Computed values

Within r2SCANh, alpha-V$_2$Zn$_2$O$_7$ in C2/c, no. 15 is found to have an average volume per atom of 13.1 Å³/atom. When V2Zn2O7 (C2/m) is measured, the volume is 12.71 Å³/atom (diffraction). KCdN$_3$O$_6$ in R3, no. 146 was studied in r2SCAN+rVV10, where its average volume per atom equals 13.3 Å³/atom. As measured, it has a volume of 13.80 Å³/atom (diffraction). MgHgSe2 in Pmn21 was studied in r²SCAN, where its average volume per atom equals 27.8 Å³/atom. HfBa$_2$O$_4$ in I4/mmm, no. 139 (NM calculation) was studied in r²SCAN, where its average volume per atom equals 16.7 Å³/atom. Within r²SCAN, CaPd5 in P6/mmm is found to have an average volume per atom of 17.9 Å³/atom. In the lab, CaPd5 (P6/mmm) shows a volume of 16.15 Å³/atom (diffraction). K3Ge(OH)S3·H2O in P-1 was studied in r2SCAN+rVV10, where its average volume per atom equals 18.7 Å³/atom. Within r²SCAN, Cu2CdO3 in Pmmn is found to have an average volume per atom of 11.8 Å³/atom. Within r²SCAN, NbCuTl$_2$S$_4$ in C2/c, no. 15 is found to have an average volume per atom of 26.3 Å³/atom.